GeTeSe [P1] / HSE06 / theoretical Eg^dir: 0.97 eV / theoretical fundamental gap including spin–orbit effects: 0.76 eV / theoretical smallest same-k valence-to-conduction gap with SOC: 0.88 eV
barium hafnium zirconium oxide Ba2HfZrO6 [Fm-3m] / HSE06 / theoretical Eg^dir: 4.91 eV / theoretical fundamental gap including spin–orbit effects: 4.86 eV / theoretical smallest same-k valence-to-conduction gap with SOC: 4.86 eV
Rb2TeO3 [C2/m] / r²SCAN / theoretical Eg^dir: 4.10 eV / theoretical fundamental gap including spin–orbit effects: 3.96 eV
copper zinc oxide Cu2ZnO4 [Fd-3m] / HSE06 / theoretical Eg^dir: 2.13 eV
phe-BeP2N4 / HSE06 / theoretical Eg^dir: 5.88 eV / theoretical fundamental gap including spin–orbit effects: 5.59 eV
C8H12ClNO2 [Cc] / r2SCAN+rVV10 / theoretical Eg^dir: 3.34 eV
Na2Ni(SeO4)2 [P-1] / r2SCAN+U / theoretical Eg^dir: 3.66 eV
bismuth nickel rhodium oxide Bi2NiRhO8 [P2/m] / HSE06 / theoretical Eg^dir: 0.98 eV
A-type Y2O3 [P-3m1] / GW (G₀W₀@r2SCAN) / theoretical Eg^dir: 6.51 eV / Z_VBM: 0.77 / Z factor at the conduction band edge: 0.84 / theoretical fundamental gap including spin–orbit effects: 6.33 eV / theoretical smallest same-k valence-to-conduction gap with SOC: 6.51 eV; vs experimental value: Y2O3 (Ia-3): band gap = 5.6 eV (approximate value); Y2O3 (cubic, Ia-3): band gap = 5.6 eV
Li4IBrCl2 [Pmn21] / r2SCAN+rVV10 / theoretical Eg^dir: 5.38 eV / theoretical fundamental gap including spin–orbit effects: 5.19 eV
cubic NbAgO3 / HSE06 / theoretical Eg^dir: 3.02 eV / theoretical fundamental gap including spin–orbit effects: 2.70 eV; vs experimental value: NbAgO3 (Pbcm): band gap = 2.8 eV (polycrystal, UV-vis absorption); NbAgO3 (phase not stated): band gap = 2.86 eV
C14H11FN2O3 [Cc] / HSE06 / theoretical Eg^dir: 2.56 eV / theoretical fundamental gap including spin–orbit effects: 2.56 eV
Na2V3O7 [P-3] / HSE06 / theoretical Eg^dir: 3.71 eV
potassium lithium telluride KLiTe [P4/nmm] / HSE06 / theoretical Eg^dir: 3.37 eV / theoretical fundamental gap including spin–orbit effects: 3.10 eV / theoretical smallest same-k valence-to-conduction gap with SOC: 3.10 eV
Al2BaGeO6 [C2/c] / HSE06 / theoretical Eg^dir: 5.98 eV / theoretical fundamental gap including spin–orbit effects: 5.85 eV
mercury uranium iodide HgU2I6 [P-31m] / HSE06 / theoretical Eg^dir: 2.44 eV